Computed values

Calculations on orthorhombic TiNi5 (space group No. 65) with DFT-r2SCAN yield an average volume per atom of 11.1 Å³ per atom.

Calculations on tetragonal SrZnRhSn2 (space group No. 129) with DFT-r2SCAN yield an average volume per atom of 23.3 Å³ per atom.

Calculations on cubic PbF3 (space group No. 225) with DFT-HSE06 yield an average volume per atom of 22.9 Å³ per atom.

Calculations on monoclinic SnPbGe3Si (space group No. 8) with SevenNet-l3i5 (machine-learned potential) yield an average volume per atom of 27.9 Å³ per atom.

With DFT-r2SCAN, we obtain for monoclinic Y3ScAl2N6 (space group No. 12) an average volume per atom of 12.4 Å³ per atom.

Calculations on Ti3In2Se6 (space group C2/m) with DFT-PBEsol yield an average volume per atom of 22.7 Å³ per atom.

Calculations on Nb4NiPdS8 (space group P-1) with PET-OMat-S (machine-learned potential) yield an average volume per atom of 17.2 Å³ per atom.

Calculations on TiS2 (space group C2/m) with r2SCAN+D3(BJ) yield an average volume per atom of 19.4 Å³ per atom. Measurements on TiS2 (P-3m1) find a volume of 19.14 Å³/atom (diffraction).